HoNiGa4 (Cmcm): theory against experiment

Volume
- calculated, PBE: 17.14 Å³/atom
- calculated, r2SCAN: 16.59 Å³/atom
- lab: 16.76 Å³/atom (diffraction)